Computed values

## LaBi3Sn3Se3S9 [R3c]
DFT-r2SCAN results
volume: 27 A^3/atom

## trigonal ordered Ga0.2Al0.8N [P3m1]
DFT-HSE06 results
volume: 11 A^3/atom

## Ga2S [P63/mmc]
r2SCAN+rVV10 results
volume: 18 A^3/atom

## ZnAl2SiN4 [Pmc21]
DFT-r2SCAN results
volume: 10 A^3/atom

## Y5Ga2Pb13 [Pm]
DFT-r2SCAN results
volume: 28 A^3/atom

## DyAlB4 [Pbam]
DFT-r2SCAN results
volume: 10 A^3/atom

## hexagonal Hf2Te3 [P6_3/mmc]
rev-vdW-DF2 results
volume: 27 A^3/atom

## monoclinic HfO8Pt3 [P2/m]
DFT-HSE06 results
volume: 11 A^3/atom

## rhombohedral O3RhSc [R3c]
r2SCAN+rVV10 results
volume: 11 A^3/atom

## monoclinic C3Nb2Tc2 [C2/m]
DFT-PBEsol results
volume: 12 A^3/atom

## monoclinic BiNb3NiO13Pb3 [Pc]
DFT-r2SCAN results
volume: 14 A^3/atom

## LiO2 [P63/mmc]
DFT-r2SCAN results
volume: 9 A^3/atom
experiment: LiO2 (Fm-3m): volume 8.59 Å³/atom (diffraction)